DFT results

Within DFT-r2SCAN, Ni2Pd4Cu3Sn3 (P3m1, no. 156) is found to have a cell volume per atom of 14.8 A^3/atom.
Within MACE-MPA-0 (machine-learned potential), Y4FeRuCo2 (Pm, no. 6) ((010)-plane biaxial strain: -0.75%) is found to have a cell volume per atom of 21.1 A^3/atom.
MgNi2O4 (Fd-3m, no. 227) was studied in DFT-r2SCAN, where its cell volume per atom equals 9.9 A^3/atom.
Within DFT-PBEsol, MgZn7S8 (I-42m, no. 121) is found to have a cell volume per atom of 19.6 A^3/atom.
Within B1WC, InAlB2N4 (I-42m, no. 121) is found to have a cell volume per atom of 8.9 A^3/atom.
carbon dioxide (P4_2/mnm, no. 136) (at 2 gigapascals) was studied in r2SCAN+D3(BJ), where its cell volume per atom equals 12.2 A^3/atom. Measurements on CO2 (Pa-3) at ambient pressure find a volume of 14.82 Å³/atom (150 K, diffraction).
Se2O (C2) was studied in rev-vdW-DF2, where its cell volume per atom equals 19.0 A^3/atom.
Within r2SCAN+D3(BJ), C18H8N4O2 (C2/m, no. 12) (-1% strain applied along the [100] axis) is found to have a cell volume per atom of 9.5 A^3/atom. In the lab, unstrained C18H8N4O2 (C2/m) shows a volume of 10.04 Å³/atom (296 K, diffraction).